Calculated properties

| Crystal | Symmetry | Case | experiment | Functional | Remark | Result |
|---|---|---|---|---|---|---|
| lithium neodymium silicide (Li2Nd2Si3) | Cmcm | - | - | r2SCAN meta-GGA | - | volume per atom 19.9 A^3/atom |
| SrHfB2O6 | R-3 | - | - | HSE06 hybrid DFT | - | low-frequency dielectric constant 10.7 |
| CoMn4GeB2 | I4/mcm | - | - | revTPSS | - | volume per atom 10.2 A^3/atom |
| scandium nickel germanide (Sc2NiGe6) | C2/m | (11-1) surface plane, without spin polarization | - | r²SCAN+rVV10 | - | surface energy σ 1.36 J/m² |
| palladium copper germanide (Pd5Cu2Ge) | Pbam | (031) surface plane | - | r2SCAN meta-GGA | - | surface energy σ 1.56 J/m² |
| BiSb4Te2 | R-3m | - | - | r²SCAN+D4 | - | volume per atom 32.0 A^3/atom |
| AlMgNdGeTe2 | R-3m | (0001) surface plane | - | r2SCAN meta-GGA | - | surface energy σ 0.04 J/m² |
| KLa4Ti12Bi18 | Fmm2 | - | - | r²SCAN+rVV10 | - | elongation of the equilibrium morphology 1.04; ECS flatness 3.67; Wulff area ratio A_{hkl}/A_total for the dominant form 66 %; area-weighted mean surface energy from the Wulff construction 0.48 J/m²; E_form (5 nm NP) -0.405 eV/atom; Wulff shape sphericity Ψ 0.69 |
| CaO | P63/mmc | - | CaO (Fm-3m): volume = 13.91 Å³/atom (diffraction) | r2SCAN meta-GGA | - | volume per atom 13.9 A^3/atom |
| lutetium hafnium tantalum nitride (LuHfTaN4) | P21 | - | - | r2SCAN meta-GGA | - | volume per atom 12.0 A^3/atom |
| SbB4As3O16 | P-4 | - | - | an optimally tuned hybrid with spin-orbit coupling | - | theoretical energy band gap 7.09 eV |
| ilmenite AgSbO3 | - | - | AgSbO3 (Fd-3m): volume = 13.44 Å³/atom (298 K, diffraction) | r2SCAN meta-GGA | - | volume per atom 13.8 A^3/atom |
| NdThNi4 intermetallic | P6/mmm | - | - | DFT (PBEsol) | - | compression modulus 114 GPa |
| Y4Ag2Sb | I-42d | (301) surface | - | r²SCAN+rVV10 | - | surface energy σ 1.12 J/m² |
| Li3Pt5 intermetallic | P-6m2 | - | - | r²SCAN+rVV10 | - | formation energy -0.43 eV/atom |
| lithium lanthanum aluminum oxide (Li2LaAlO4) | P3121 | - | - | an estimate of Ce³⁺'s light (PBEsol ΔSCF and a learned potential's force constants) | - | estimated Ce³⁺ Stokes shift 0.33 eV; estimated bandwidth of each component of the Ce³⁺ emission doublet at room temperature 243 meV |
| mercury zinc selenide (HgZnSe2) | I-42d | - | - | r²SCAN+rVV10 | - | theoretical energy band gap 0.44 eV |
| Ti3CuBiCa3O12 | P1 | - | - | r2SCAN meta-GGA | - | magnetic moment per atom 0.00 μB per atom |
| InMn7Ag7GdF48 | P1 | - | - | r²SCAN+U | the magnetic order is undecided | maximum on-site magnetic moment 6.79 μB; μ_0M 0.29 T; energy change from FM to the most stable non-FM ordering -13.6 meV per magnetic atom |
| Ti16Ru15Te | Fm-3m | (110) surface | - | r2SCAN meta-GGA | - | surface energy σ 2.36 J/m² |
| Ca3As2O8 | R-3m | - | - | r2SCAN meta-GGA | - | shear modulus G 20 GPa; modulus of elasticity 56 GPa |
| MgPdWO6 | P312 | - | - | r2SCAN meta-GGA | - | mass density 6.81 g/cc; energy above the convex hull of competing phases 107 meV/atom; cohesive energy per atom 5.24 eV/atom |
| calcium palladium selenide (CaPd3Se4) | Pm-3n | - | - | r2SCAN meta-GGA | - | compression modulus 88 GPa |
| calcium tin selenide (Ca3SnSe4) | Cmmm | - | - | HSE06 hybrid DFT | - | theoretical minimum vertical gap between the valence and conduction bands 2.41 eV; theoretical E_g^SOC 2.37 eV |